Q: What does AK13 give for orthorhombic GaTaO4 (gallium tantalate) (Cmmm) (+1% uniaxial strain parallel to [100])?
A: The computed band gap Eg is 2.7 eV.
In experiments on unstrained GaTaO4 (P2/c), the band gap is 4.61 eV (powder, diffuse reflectance).

Q: What does r2SCAN give for orthorhombic MgGeP2 (magnesium germanium phosphide) (Pna21)?
A: The computed band gap Eg is 1.7 eV.
When MgGeP2 (sphalerite, F-43m) is measured, the band gap is 2.0 eV.

Q: What does PBEsol0 give for AlPS3Se (P1) (-0.8% biaxial strain in the (001) plane)?
A: The computed min. direct gap is 3.913 eV.

Q: What does PBEsol give for Bi2Si2O7 (C2/m) (at 3 GPa)?
A: The εs is 16.

Task: estimate the r2SCAN result for monoclinic Li3AgSi2O6 (P21).
Answer: atomic volume 11 A^3/atom

Q: What does HSE06 give for monoclinic Si4GeSn3 (P2) (-1.2% uniaxial strain parallel to [001])?
A: The computed min. direct gap is 0.282 eV, the energy difference ΔE with respect to the unstrained lattice is 0.994 meV/atom and the σ (uniaxial, tension positive) is -1.033 GPa.

Task: estimate the LDA result for tetragonal ZnIn2Se4 (zinc indium selenide) (P-42m).
Answer: Debye temperature (elastic) 222.1 K

Task: estimate the r2SCAN result for rhombohedral HgIn4P4Se (R3m) (remark: without LO-TO splitting).
Answer: highest phonon wavenumber at q = 0 (without LO–TO splitting) 328 1/cm

Q: What does r2SCAN give for rhombohedral PbTiO3 (lead titanate) (R3m)?
A: The computed band gap Eg is 2.6 eV.

Task: estimate the PET-OMAD-S (machine-learned potential) result for rhombohedral SrCaSbI (R3m).
Answer: ΔHf -1.4 eV per atom

Q: What does HSE06 give for cubic LiZrRhSn (F-43m) (-2.25% biaxial strain parallel to (001), zero out-of-plane strain)?
A: The computed min. direct gap is 2.446 eV.

Q: What does HISS give for rhombohedral Al5P3BiSb (R3m) (shear strain of +5.4% between the [1-100] and [0001] directions) (remark: doubtful)?
A: The computed min. direct gap is 0.898 eV.

Task: estimate the PET-OMat-S (machine-learned potential) result for tetragonal SnSi2 (I41/amd).
Answer: atomic volume 25 A^3/atom

Task: estimate the r2SCAN result for hexagonal Hf3In3Al2 (P-62m).
Answer: atomic volume 20 A^3/atom

Task: estimate the HSE06 result for tetragonal InB4PAs4 (I-4).
Answer: computed band gap Eg 1.9 eV

Task: estimate the r2SCAN result for Cs2WO2S2 (C2/c) (-1.5% biaxial strain in the (001) plane).
Answer: εs 6

Task: estimate the r2SCAN result for tetragonal MgPtGa3 (I4mm).
Answer: atomic volume 18 A^3/atom

Q: What does PET-MAD-S 1.6 (machine-learned potential) give for cubic Pt4Al3GaGe4 (P-43m)?
A: The G_VRH is 24.71 GPa, the VRH-averaged elastic modulus E is 69.28 GPa, the maximum phonon frequency at Γ (simulation cell) is 280.8 1/cm, the ΔH_mix relative to PtAlGe (F-43m) and PtGaGe (F-43m) is 0.099 meV/atom, the Poisson's ratio (Voigt–Reuss–Hill average) is 0.402 and the longitudinal sound velocity vl (polycrystalline) is 3.938 km/s.

Q: What does HSE06 give for monoclinic LaIrCo2 (C2/m)?
A: The computed band gap Eg is 0.0 eV.

Q: What does r2SCAN give for orthorhombic Hg4SSe2Te (Pmm2) (remark: without LO-TO splitting)?
A: The highest phonon wavenumber at q = 0 (without LO–TO splitting) is 221 1/cm.

Task: estimate the AM05 result for monoclinic Zr3TiSe8 (Cm) (remark: doubtful: the gap is so narrow that the bands may be inverted).
Answer: hole conductivity effective mass (directional harmonic mean) 0.245 m₀

Task: estimate the PBEsol result for orthorhombic Ba2WO5 (Pnma) (+2% uniaxial strain parallel to [001]) (remark: without LO-TO splitting).
Answer: highest phonon wavenumber at q = 0 (without LO–TO splitting) 828 1/cm

Task: estimate the optB86b-vdW result for orthorhombic IrCo2Al3 (Cmmm).
Answer: ΔHf -0.7 eV per atom

Task: estimate the PBEsol result for rhombohedral Sc5InAlN7 (R3m).
Answer: ΔHf -1.6 eV per atom

Q: What does r2SCAN give for cubic Na4Cl3Br (Pm-3m)?
A: The ΔHf is -2.0 eV per atom.

Q: What does LDA give for rhombohedral Ti6GaC (R-3)?
A: The DOS within ~0.2 eV of EF is 1.052 states/eV per atom.

Task: estimate the HSE06 result for monoclinic ZnTa2O6 (zinc tantalate) (C2).
Answer: hole conductivity effective mass (directional harmonic mean) 1.858 m₀, G_VRH 58.19 GPa, VRH-averaged elastic modulus E 148.9 GPa, maximum phonon frequency at Γ (simulation cell) 908.7 1/cm, Poisson's ratio (Voigt–Reuss–Hill average) 0.280 and longitudinal sound velocity vl (polycrystalline) 4.968 km/s

Task: estimate the MGGAC result for orthorhombic Sr2Ru4Ge2AsP (Amm2) (-2% (100) biaxial strain).
Answer: DOS within ~0.2 eV of EF 0.430 states/eV per atom

Q: What does HSE06 give for orthorhombic AlGa3P4 (Amm2) (remark: doubtful: it includes the strain energy of another functional's geometry)?
A: The ΔH_mix relative to AlP (P42/mnm) and GaP (P42/mnm) is 2.488 meV/atom.

Task: estimate the HSE06 result for TiNbMoZn (P4mm) (-1% uniaxial strain along [001]).
Answer: lowest zone-centre optic mode frequency (negative when imaginary) 138.1 1/cm

Task: estimate the BLYP result for K2GaH5 (P4/mmm).
Answer: computed min. direct gap 1.728 eV

Q: What does HSE06 give for tetragonal WMoPt2 (P4/mmm)?
A: The elastic constant C13 is 202.7 GPa, the elastic constant C33 is 520.7 GPa, the elastic constant C44 is 201.0 GPa, the Poisson's ratio (Voigt–Reuss–Hill average) is 0.278, the longitudinal sound velocity vl (polycrystalline) is 5.393 km/s and the aggregate shear-wave velocity VS is 2.991 km/s.